DFT results

Within r2SCAN+rVV10, HfSnSSe3 in P3m1 (at 1.5 GPa) is found to have a lattice constant a of 3.730 angstrom, a c-axis lattice parameter of 11.96 angstrom, a D_calc of 6.522 g/cm^3 and an average distance from each atom to its closest neighbor of 2.635 angstrom. CdZnSSe in P3m1 was studied in r2SCAN+D3(BJ), where its calculated smallest valence-to-conduction band gap at the same k-point equals 1.713 eV. Measurements on Cd0.5Zn0.5S0.5Se0.5 (wurtzite, P63mc) find a band gap of 2.45 eV (film, 300 K, optical transmission). Al3P2As in P3m1 was studied in GGA-PBEsol, where its atomic volume equals 21 Å3/atom. AuBiS2 (gold bismuth sulfide) in R-3m (ε_biax = -1.5% in the (0001) plane) was studied in GGA-PBEsol, where its strain energy per atom equals 1.774 meV/atom and its average in-plane stress (tensile positive) equals -0.681 GPa. VMo3N4 (vanadium molybdenum nitride) in P-6m2 was studied in GGA-PBEsol (remark: without LO-TO splitting), where its ω_max(Γ) equals 651 cm^-1. intermetallic Rh3NiAl4 in P4/mmm was studied in r²SCAN, where its basal-plane ρ_e-ph at 300 K equals 7.271 uOhm cm, its e-ph resistivity at 300 K (I ∥ c) equals 10.47 uOhm cm, its electron-phonon coupling parameter equals 0.205 and its electron MFP at 300 K equals 31.71 nm. Within r²SCAN, In6N2AsPSb2 in Cm is found to have a ΔH_f of 0.0 eV/atom. MgHg2Zn2Te5 (magnesium mercury zinc telluride) in Imm2 was studied in r²SCAN, where its directional harmonic mean hole mass ⟨1/m_h*⟩⁻¹ equals 0.200 m_e. La3GaO in Pm-3m was studied in sX-LDA, where its atomic volume equals 24 Å3/atom. RbBaSb (rubidium barium antimonide) in P6_3/mmc was studied in LAK, where its directional harmonic mean hole mass ⟨1/m_h*⟩⁻¹ equals 0.214 m_e. Lu3ScS8 in P1 was studied in r²SCAN, where its directional harmonic mean hole mass ⟨1/m_h*⟩⁻¹ equals 0.837 m_e. Hg4SeS2Te in Pm was studied in SevenNet-l3i5+D3(BJ) (machine-learned potential), where its atomic volume equals 28 Å3/atom. Within HSE, Ba2ScRuO6 (barium scandium ruthenium oxide) in Fm-3m (remark: not the ground state) is found to have an atomic volume of 13 Å3/atom. TaZrMoS6 (tantalum zirconium molybdenum sulfide) in P3m1 was studied in rVV10 (remark: without LO-TO splitting), where its ω_max(Γ) equals 402 cm^-1. LaScAl2 in Fm-3m was studied in GGA-PBEsol, where its θ_D from the mean sound velocity equals 357.7 K. K2TaSCl5 in I4mm was studied in N12, where its mean high-frequency relative permittivity equals 3.210, its mean long-wavelength refractive index equals 1.792 and its optical anisotropy Δn (n_e − n_o) equals 0.065.